First-principles data

| crystal | space group | case | theory | remark | result | lab value |
|---|---|---|---|---|---|---|
| PbZn2S2Se | P3m1 | - | PBE | - | electron effective mass 1.21 m_e | - |
| Ca$_{2}$RhVO$_{6}$ | P4/mmm | - | PBE | - | average DOS within approximately ±0.2 eV of the Fermi level 0.448 states/eV per atom | - |
| Ga2PAs | P3m1 | - | PBE | - | lowest ω$_{opt}$(Γ) (< 0 if imaginary) 65.66 cm⁻¹ | - |
| TiNbSi$_{2}$ | Cmmm | +2.4% biaxial strain in (001), no Poisson relaxation | PBE+SOC | - | average DOS within approximately ±0.2 eV of the Fermi level 0.534 states/eV per atom | - |
| HInO$_{2}$ | Pmn2$_{1}$ | - | PET-OMat-S+D3(BJ) (machine-learned potential) | - | atomic volume 10.2 Å^3/atom | volume 9.80 Å³/atom (diffraction) |
| PbRu$_{2}$SnO$_{6}$ | P4/mmm | - | r2SCAN | - | spin polarisation in the vicinity of the Fermi level -31.13 % | - |
| MgZnO2 | P3m1 | +3% biaxial strain in the (0001) plane | rigid-ion Morse (force field) | doubtful: it relaxed to a cell whose proportions differ from the given one's by over 8% | strain energy E$_{s}$ -4.716 meV per atom; direction-averaged in-plane stress σ$_{ip}$ (positive for tension) -11.09 GPa | - |
| InGaO$_{3}$ | C2/m | - | HSE06@PBE | - | calculated E$_{g}$ (direct) 3.103 eV | band gap 3.3 eV (β-Ga2O3 type, approximate) |
| Ti$_{3}$V$_{2}$N$_{5}$ | R$\bar{3}$m | external pressure of 5 GPa | PBEsol | doubtful | average DOS within approximately ±0.2 eV of the Fermi level 0.483 states/eV per atom | - |
| La3Ag3Si2Ge | P-6 | -0.5% biaxial strain in the (0001) plane | PET-OMAD-S (machine-learned potential) | - | atomic volume 21.8 Å^3/atom | - |
| zinc-blende hafnium carbide | - | uniaxial [111] strain of +2.4%, laterally clamped | AM05 | - | calculated E$_{g}$ (direct) 0.224 eV | - |
| t-hafnium oxide | - | under biaxial strain of -1% in the (110) plane | MACE-MPA-0 (machine-learned potential) | - | atomic volume 11.1 Å^3/atom | unstrained HfO2 (P21/c): volume 11.53 Å³/atom (diffraction) |
| rutile TiO2 | P42/mnm | at 12 GPa | LDA | - | calculated E$_{g}$ (direct) 1.818 eV | TiO2 (rutile, P42/mnm) at ambient pressure: smallest direct gap 3.2 eV |
| PbHfO$_{2}$S | P4/mmm | - | PET-OMAD-S (machine-learned potential) | - | atomic volume 17.0 Å^3/atom | - |
| Ga$_{2}$Al$_{3}$P$_{3}$As$_{2}$ | R3m | under biaxial strain of -1.5% in the (0001) plane | GFN1-xTB (tight binding) | - | atomic volume 21.6 Å^3/atom | - |
| CuAgCl$_{2}$ | P4/mmm | - | PBEsol | - | atomic volume 18.2 Å^3/atom | - |